| Formula | Space group | System | Method | Remark | Result | measured |
|---|---|---|---|---|---|---|
| GaAlSe<sub>3</sub> | Cmc2<sub>1</sub>, #36 | -1.2% biaxial strain in the (010) plane | HSE06+D3(BJ) | - | calculated band gap 2.71 eV | - |
| Sr3Mg2Sb4 | C2/m | - | MACE-MPA-0 (machine-learned potential) | - | shear modulus (Hill average) 18.99 GPa; Young's modulus (Hill average) 47.33 GPa; Poisson's ratio (Hill average) 0.246; longitudinal speed of sound in a polycrystal 3.525 km/s; transverse speed of sound in a polycrystal 2.045 km/s; elastic Debye temperature 211.8 K | - |
| RuIn<sub>3</sub> | P4<sub>2</sub>/mnm, #136 | - | r²SCAN | - | lattice constant a 7.022 Å; lattice constant c 7.298 Å; density 8.224 g/cm³; mean distance to the nearest neighbour 2.669 Å | a = 7.003, c = 7.247 Å (diffraction) |
| V6CrMn | Cmmm | - | PET-OMat-S (machine-learned potential) | - | formation energy -0.11 eV/atom | - |
| Sc<sub>3</sub>CoCu<sub>2</sub> | P4/mmm, #123 | - | MACE-MPA-0 (machine-learned potential) | - | volume 16.6 Å³/atom | - |
| ZrNbNi<sub>2</sub>Ge<sub>2</sub> | Pmn2<sub>1</sub>, #31 | - | GGA-PBEsol | - | formation energy -0.71 eV/atom | - |
| Sr5N2Se2 | C2/m | +1.5% biaxial strain in the (001) plane | HSE06 | - | calculated smallest direct gap 1.683 eV; hole mass (harmonic mean over directions) 1.621 m_e; energy relative to the unstrained cell 3.709 meV/atom; mean in-plane stress, positive in tension 1.512 GPa | - |
| Zn2GaPN4 | I-4 | - | MACE-MPA-0 (machine-learned potential) | without LO-TO splitting | highest zone-center phonon 830 cm-1 | - |
| ZrVPt<sub>2</sub>Se<sub>8</sub> | P2/m, #10 | - | r²SCAN | - | magnetic moment 0.09 μB/atom | - |
| B2 CuTi | - | - | MACE-MPA-0 (machine-learned potential) | - | formation energy -0.05 eV/atom | CuTi (P4/nmm): formation enthalpy = -22.25 kJ/mol, or -0.1153 eV/atom (calorimetry) |
| Ag<sub>3</sub>PSe<sub>4</sub> | P-43m, #215 | - | GGA-PBEsol | without LO-TO splitting | highest zone-center phonon 347 cm-1 | - |
| NiPtAuZn | P4/mmm | spins ferromagnetic | LDA | - | magnetic moment 0.00 μB/atom | - |